First-principles data

## GaLuO3 [R3c]
AM05 results
formation energy per atom: -2.7 eV per atom

## PrNiAs [P6_3/mmc]
PBE results
formation energy per atom: -1.0 eV per atom

## CdSnP2 [R3m]
PBEsol results
formation energy per atom: 0.0 eV per atom
observed: CdSnP2 (I-42d): formation enthalpy = -89.8 kJ/mol

## Y2Sc3N5 [C2/m]
PET-OMat-S (machine-learned potential) results
formation energy per atom: -1.8 eV per atom

## Ba2SrHf3O9 [Cmmm]
PBE results
formation energy per atom: -3.4 eV per atom

## In4NPAs2 [P1], ordered, space group P1, 58% unlike pairs
AM05 results
formation energy per atom: -0.1 eV per atom

## InGaAsBi [Pmm2]
PBE results
formation energy per atom: -0.1 eV per atom

## SrGe2Si2 [P-3m1]
r2SCAN results
formation energy per atom: -0.1 eV per atom

## wurtzite MgSe [P63mc]
rSCAN results
formation energy per atom: -1.5 eV per atom
observed: MgSe (Fm-3m): formation enthalpy = -293 kJ/mol (powder, tabulated experimental enthalpy)

## NaPdSi2 [Cmcm]
r2SCAN results
remark: doubtful: it includes the strain energy of another functional's geometry
formation energy per atom: -0.2 eV per atom

## SrRuS3 [Imma]
PBEsol results
formation energy per atom: -0.8 eV per atom

## TiSn2Se6 [P-3m1]
PBE+rVV10L results
formation energy per atom: -0.6 eV per atom

## Sn2ZrTiO6 [P4mm]
SCAN results
remark: doubtful: it includes the strain energy of another functional's geometry
formation energy per atom: -2.6 eV per atom

## MgZn2Se3 [P3m1]
LDA results
formation energy per atom: -0.8 eV per atom

## Ca2TiRuO6 [Fm-3m]
PBE results
formation energy per atom: -2.4 eV per atom

## ordered NiGe0.5Si0.5 [P2_1/m]
revTPSS results
remark: doubtful: it includes the strain energy of another functional's geometry
formation energy per atom: -0.5 eV per atom